Computed values

Niobium replacing titanium in monoclinic Ca2Ti3O8 (space group C2/m, #12) (Wyck. 4h, x/a = 0, y/b = 0.27, z/c = 0.5, allowed chemical potentials that minimize the defect's E_f) was studied in r2SCAN with HSE06 band edges (remark: further charges may be stable), where its defect formation energy at mid-gap equals -1.29 eV.
Within r2SCAN with HSE06 band edges, tungsten replacing tantalum in monoclinic LaTa3O9 (space group C2/m, #12) (Wyck. 4i, x/a = 0.25, y/b = 0, z/c = 0.73) (remark: further charges may be stable) is found to have a FWHM at 300 K of the luminescence from hole capture by a centre of charge 0 of 0.66 eV.
Within r²SCAN, Pt4Cu4Au5 (space group I4/m) is found to have a Vzz at the Pt nucleus of 4.68 ×10²¹ V/m² and an electric field gradient asymmetry η at the platinum nucleus of 0.12.
Within r2SCAN + spin-orbit coupling, FeRh4Al3 (space group P4/mmm) is found to have an orbital moment μL of Fe for spins parallel to the c axis of 0.065 μB, an orbital moment μL of Rh for spins parallel to the c axis of 0.015 μB, a local orbital moment on Fe for spin quantisation along the a axis of 0.046 μB and a local orbital moment on Rh for spin quantisation along the a axis of 0.016 μB.
Within r²SCAN, cubic Mn2VGe (space group Fm-3m, #225) is found to have a spin-wave stiffness of 854 meV Å² and an exchange stiffness parameter of 30 pJ/m.
tetragonal Ca4P2O(001)/rhombohedral Ga3PO7(11-20) was studied in r2SCAN+rVV10, where its interfacial dipole energy equals -0.41 eV.
tetragonal Ba2Rh3IrGe4 (space group P-4m2, #115) was studied in r²SCAN, where its Ir quadrupolar coupling constant CQ (absolute value) equals 204 MHz and its maximum iridium nuclear quadrupole resonance (NQR) frequency equals 102 MHz.
Within r2SCAN+rVV10, cubic SiC2N4(110)/cubic IrSb3(110) is found to have a shortest interfacial contact distance of 3.24 Å.
Experimentally, V2O5 (Pmmn) has a formation enthalpy of -1551 kJ/mol (powder, 298 K, standard enthalpy quoted from the CRC Handbook). α-V2O5 was studied in r2SCAN0, where its formation energy from the elements equals -2.46 eV per atom.
Experiment gives NpN (Fm-3m) a saturation moment per atom of 0.7 μB (NaCl type, extrapolated to 0 K). cubic NpN (space group Fm-3m, #225) was studied in r²SCAN, where its net magnetic moment μ equals 1.86 μB per atom.
monoclinic Bi3AsSe3 (space group P21/m, #11) was studied in r2SCAN + spin-orbit coupling (remark: The undoped crystal's own electrons and holes change the coefficient by 10 μV/K or more up to 10¹⁹ per cm³ at 300 K, up to 10²⁰ at 600 K and up to 10²⁰ at 900 K, and the second set's often at heavier doping and lower temperature too. Those values, of which some even have their sign reversed, hang on the gap, and on giving electrons and holes the same relaxation time. r2SCAN usually makes a gap too narrow. HSE06 gives these bands a gap of 0.04 eV), where its intrinsic thermopower along the third most conductive direction at 600 K equals 101 μV/K.
Within r²SCAN, Sr5Ge2Sb (space group I4/mcm) is found to have a n(Ge 4s) per atom summed over filled states of 1.7, a DOS-weighted average of E − E_VBM over occupied Ge 4s states of -7.77 eV, a n(Ge 4p) per atom summed over filled states of 4.0, a DOS-weighted average of E − E_VBM over occupied Ge 4p states of -1.49 eV, a n(Sb 5s) per atom summed over filled states of 1.8 and a DOS-weighted average of E − E_VBM over occupied Sb 5s states of -9.07 eV.
P-type carriers in triclinic Na2S2O8 (space group P-1, #2) was studied in HSE06 + spin-orbit coupling (remark: The holes are so heavy that they may hop rather than move in bands, which the calculation assumes), where its peak τ-scaled power factor σS²/τ at 300 K equals 8.1 ×10¹⁰ W/(m K² s), its peak τ-scaled power factor σS²/τ at 600 K equals 8.7 ×10¹⁰ W/(m K² s) and its peak τ-scaled power factor σS²/τ at 900 K equals 8.2 ×10¹⁰ W/(m K² s).
Within r2SCAN shifted to the HSE06 gap, orthorhombic BaRuOF4 (space group Pbcm, #57) is found to have an α at 589 nm (direct transitions only) of 21 per μm.
Within r2SCAN+U shifted to the HSE06 gap, triclinic CrV2O6 (space group P-1, #2) is found to have a birefringence at a wavelength of 589 nm of 0.196.
Within HSE, holes in Ru2Ge3 (space group Pbcn) is found to have a S (300 K, doping 1e+20 cm⁻³) of 39 μV/K.